Calculated properties

## trigonal Eu2In3Al (space group No. 156), (10-13) face
r2SCAN results
surface formation energy: 0.89 J/m^2

## hexagonal BiScO2 (space group No. 194)
r2SCAN results
volume: 15.9 Å^3/atom

## trigonal Fe4CoSi (space group No. 156)
r2SCAN results
bulk modulus K: 182 GPa

## orthorhombic CdBeTe2 (space group No. 33), (010) face
RPBE results
energy of hydrogen adsorption with the revised Perdew–Burke–Ernzerhof (RPBE) functional: 1.43 eV

## monoclinic Ti2Nb2C3 (space group No. 12)
r2SCAN results
volume: 12.1 Å^3/atom

## Rh2O3(II)-type indium oxide, (100) face
HSE06, as a correction to r2SCAN+rVV10 results
remark: about 1.4 eV more on a face of like energy
HSE06 ionisation potential (IP): 6.96 eV
E_vac − E_C (HSE06): 4.43 eV
measured: In2O3 (Ia-3): ionisation energy = 8.15 eV, electron affinity = 4.5 eV

## Cu3AsTe4 (space group P-43m)
r2SCAN results
ΔE_f: -0.06 eV atom⁻¹

## tetragonal Cu3VS4 (space group No. 121)
r2SCAN+rVV10 results
volume: 17.5 Å^3/atom
measured: Cu3VS4 (P-43m): volume = 19.59 Å³/atom (diffraction)

## orthorhombic Co2Ga (space group No. 62)
r2SCAN results
volume: 11.9 Å^3/atom

## rhombohedral ThHfN2 (space group No. 166), (10-17) face
r2SCAN results
surface formation energy: 1.69 J/m^2

## monoclinic AgCdGaTe3 (space group No. 8), neutral tellurium vacancy defect
r2SCAN+rVV10 results
change in net spin moment caused by a single vacancy: 0.00 Bohr magnetons

## tetragonal Tb5SiTe4 (space group No. 87)
r2SCAN+rVV10 results
remark: 4f moments left out
net magnetic moment μ: 0.00 μB/atom

## ScInSn (space group Cmcm), (010) surface
r2SCAN results
remark: on the ScSn side of (010), with the saddle 0.62 eV below the gas
E_a(CO2(g) dissociative adsorption, r2SCAN): 0.00 eV

## hexagonal β-copper(I) thiocyanate
r2SCAN results
modulus of rigidity: 16 GPa
Young's modulus E: 45 GPa

## Sc3GeSe2 (space group C2/m)
r2SCAN results
modulus of rigidity: 56 GPa
Young's modulus E: 137 GPa

## tetragonal Na2BaHg2O4 (space group No. 125)
r2SCAN results
ΔE_f: -1.26 eV atom⁻¹